Simulation summary

With r²SCAN, we obtain for rhombohedral ordered InAs₀.₄Sb₀.₆ (space group R3m) ((112̄0) plane strained biaxially by -0.75%) an a of 4.496 angstrom, a lattice parameter c of 54.83 angstrom, a crystallographic density Dx of 5.617 g/cc, a ⟨dNN⟩ of 2.720 angstrom, a shortest In nearest-neighbour distance of 2.635 angstrom and a first-shell In bond distance (max.) of 2.828 angstrom. Calculations on CuAgB2S2Se2 (space group C2) with r²SCAN yield an a of 7.574 angstrom, a unit-cell parameter b of 9.157 angstrom, a lattice parameter c of 5.225 angstrom, a crystallographic density Dx of 5.211 g/cc, a ⟨dNN⟩ of 2.100 angstrom and a β (conventional cell) of 133.1 °. Calculations on hexagonal tantalum tin selenide TaSnSe₂ (space group P6̄m2) with r²SCAN yield an a of 3.437 angstrom, a lattice parameter c of 9.242 angstrom, a crystallographic density Dx of 8.038 g/cc, a ⟨dNN⟩ of 2.681 angstrom, a shortest Ta nearest-neighbour distance of 2.587 angstrom and a first-shell Ta bond distance (max.) of 2.587 angstrom. With r²SCAN, we obtain for orthorhombic intermetallic VPd₂ (space group Immm) (-0.8% uniaxial strain parallel to [001]) an a of 2.719 angstrom, a unit-cell parameter b of 3.790 angstrom, a lattice parameter c of 8.196 angstrom, a crystallographic density Dx of 10.37 g/cc, a ⟨dNN⟩ of 2.676 angstrom and a shortest V nearest-neighbour distance of 2.687 angstrom. As measured, VPd2 (Immm) has a = 2.75, b = 3.751, c = 8.25 Å (diffraction, on the paper's own axes). With r²SCAN, we obtain for AlBAsSb (space group Pmm2) an a of 3.808 angstrom, a unit-cell parameter b of 3.855 angstrom, a lattice parameter c of 5.665 angstrom, a crystallographic density Dx of 4.681 g/cc, a ⟨dNN⟩ of 2.298 angstrom and a shortest B nearest-neighbour distance of 2.224 angstrom. With PBEsol, we obtain for WC-type niobium mononitride (space group P6̄m2) an a of 2.935 angstrom, a lattice parameter c of 2.857 angstrom, a crystallographic density Dx of 8.331 g/cc, a ⟨dNN⟩ of 2.216 angstrom, a shortest N nearest-neighbour distance of 2.216 angstrom and a first-shell N bond distance (max.) of 2.216 angstrom. As measured, it has a = 2.95 Å (WC type, Nb-rich limit of homogeneity range). As measured, NbN (cubic, Fm-3m) has a density of 8.36 g/cm³ (theoretical (X-ray) density). Calculations on trigonal ZrPtSe₂Te₂ (space group P3m1) (-0.75% uniaxial strain parallel to [112̄0]) with r²SCAN+D3(BJ) yield an a of 3.868 angstrom, a lattice parameter c of 11.93 angstrom, a crystallographic density Dx of 7.551 g/cc, a ⟨dNN⟩ of 2.674 angstrom, a shortest Se nearest-neighbour distance of 2.568 angstrom and a first-shell Se bond distance (max.) of 2.694 angstrom. Calculations on monoclinic Ga₂Se₂S (space group Cm) ((100) plane strained biaxially by -3%) with r²SCAN+D3(BJ) yield an a of 19.62 angstrom, a unit-cell parameter b of 3.640 angstrom, a lattice parameter c of 5.964 angstrom, a crystallographic density Dx of 5.137 g/cc, a ⟨dNN⟩ of 2.351 angstrom and a shortest S nearest-neighbour distance of 2.263 angstrom. Calculations on rhombohedral potassium copper phosphide K₃Cu₃P₂ (space group R3̄m) with r²SCAN yield an a of 5.665 angstrom, a lattice parameter c of 19.95 angstrom, a crystallographic density Dx of 3.325 g/cc and a ⟨dNN⟩ of 2.668 angstrom. In experiments on it, a = 5.72, c = 19.93 Å (diffraction). With r²SCAN, we obtain for HfNbTa2Ge2 (space group Cmcm) an a of 5.415 angstrom, a unit-cell parameter b of 14.51 angstrom, a lattice parameter c of 5.418 angstrom, a crystallographic density Dx of 12.14 g/cc, a ⟨dNN⟩ of 2.717 angstrom and a shortest Hf nearest-neighbour distance of 2.724 angstrom. Calculations on rhombohedral AlBP₂ (space group R3m) (under 4.5 GPa) with r²SCAN yield an a of 3.474 angstrom, a lattice parameter c of 17.67 angstrom, a crystallographic density Dx of 2.690 g/cc, a ⟨dNN⟩ of 2.061 angstrom, a shortest B nearest-neighbour distance of 1.955 angstrom and a first-shell B bond distance (max.) of 2.095 angstrom. Calculations on tetragonal scandium zirconium germanide ScZrGe (space group P4/nmm) with r²SCAN yield an a of 4.070 angstrom, a lattice parameter c of 7.552 angstrom, a crystallographic density Dx of 5.542 g/cc and a ⟨dNN⟩ of 2.835 angstrom.